Calculated properties

Pd<sub>3</sub>AuBi<sub>2</sub>Sb<sub>6</sub> (0001) surface [R-3, #148], 7.4 Å film by r2SCAN => specific surface energy 0.80 J/m²
Li<sub>4</sub>TaNbV<sub>2</sub>S<sub>8</sub> [Imm2, #44] by MS0 (remark: doubtful: it includes the strain energy of another functional's geometry) => E<sub>f</sub> -1.29 eV atom⁻¹
CaLaPdCu [Pm] by optB88-vdW => density of states within about 0.4 eV of the Fermi energy 0.686 states/eV per atom
YTaN<sub>2</sub> [R-3m, #166] by PBEsol => density of states within about 0.4 eV of the Fermi energy 0.326 states/eV per atom
GdNi<sub>4</sub>As<sub>2</sub> (100) surface [P4<sub>2</sub>/mnm, #136], 7.2 Å film by r2SCAN => net magnetization 1.20 μB per atom
In3Al3B2N8 [Cmm2], Sn substituting for In (site 2 of 2), 1 in 6 by LDA (remark: doubtful) => net spin magnetic moment per cell 0.496 μB, maximum local spin moment 0.063 μB
InGa<sub>3</sub>Al<sub>4</sub>As<sub>8</sub> [Pm, #6], neutral arsenic monovacancy (VAs) (site 6 of 8), 64-atom cell by LDA (remark: doubtful) => net spin magnetic moment per cell 0.248 μB, maximum local spin moment 0.070 μB
V<sub>2</sub>MoTe<sub>6</sub> [C2/m, #12] by HSEsol => calculated E<sub>g</sub> 0.00 eV
LiPd<sub>2</sub> [Fd-3m, #227] by AM05 => density of states within about 0.4 eV of the Fermi energy 0.464 states/eV per atom
BeAg2I4 [I-42m], (101) surface, 16.7 Å slab by HISS => calculated minimum direct energy gap 4.218 eV
chalcopyrite CuInS<sub>2</sub>, niobium replacing indium (NbIn), 1 in 8 by PET-OMat-S (machine-learned potential) => energy of substitution 0.59 eV
Ru<sub>4</sub>Ni (010) surface [Immm, #71], 3.7 Å film by r2SCAN+rVV10 => calculated E<sub>g</sub> 0.00 eV
YPdBi2 [P4/nmm] by PET-OMAD-S (machine-learned potential) => G<sub>Hill</sub> 27.68 GPa, Young's modulus E in the Hill approximation 73.35 GPa, second-order elastic constant C<sub>11</sub> 107.5 GPa, second-order elastic constant C<sub>12</sub> 55.35 GPa, second-order elastic constant C<sub>13</sub> 50.83 GPa, second-order elastic constant C<sub>33</sub> 100.5 GPa
Ta<sub>3</sub>As [I-4, #82] by PBEsol => volume 16.8 A^3/atom [lab value: Ta3As (C2/c): volume = 17.00 Å³/atom (diffraction)]
Zr3B4 [Immm], neutral C interstitial, 35-atom cell, B-rich by r2SCAN => E<sub>form</sub> -0.33 eV
FeCo<sub>5</sub>Ni<sub>12</sub> [Cmmm, #65], neutral iron antisite on the cobalt site (FeCo) (site 2 of 3), 36-atom cell by PBEsol => density of states within about 0.4 eV of the Fermi energy 1.082 states/eV per atom, degree of spin polarisation around E<sub>F</sub> -58.49 %, net spin magnetic moment per cell 38.25 μB, maximum local spin moment 2.694 μB
PNO [Cc, #9] by HSEsol => calculated widest band gap in the vicinity of the Fermi level 6.586 eV, calculated energy of the lowest unoccupied state relative to the highest occupied state 6.586 eV
NiAgCu2In2 [P3m1] by PBEsol => bulk modulus B<sub>0</sub> 123 GPa
CaIn<sub>2</sub> [P6<sub>3</sub>/mmc, #194], silver replacing indium (AgIn), 25% Ag by PBEsol => density of states within about 0.4 eV of the Fermi energy 0.489 states/eV per atom
BaPtZn [P6<sub>3</sub>/mmc, #194], cadmium replacing zinc (CdZn), 1 in 12 by optB88-vdW (remark: doubtful: it includes the strain energy of another functional's geometry) => energy of substitution 0.37 eV
Ba3In2AsP3 [Cm] by LDA (remark: doubtful: it includes the strain energy of another functional's geometry) => E<sub>f</sub> -0.83 eV atom⁻¹
Pt<sub>3</sub>Pd (0001) surface [P6<sub>3</sub>/mmc, #194], 9.3 Å film by HSE06 (remark: doubtful) => density of states within about 0.2 eV of the Fermi energy 0.973 states/eV per atom
Ta<sub>2</sub>Pt<sub>9</sub>Ni [P4/mmm, #123], neutral tantalum monovacancy (VTa), 24-atom cell, from the pure elements by PBEsol => E<sub>form</sub> 3.43 eV
In3Ga3N4As2 [Cm], neutral In vacancy (next to 3 N), 36-atom cell by HSE12s => density of states within about 0.4 eV of the Fermi energy 0.058 states/eV per atom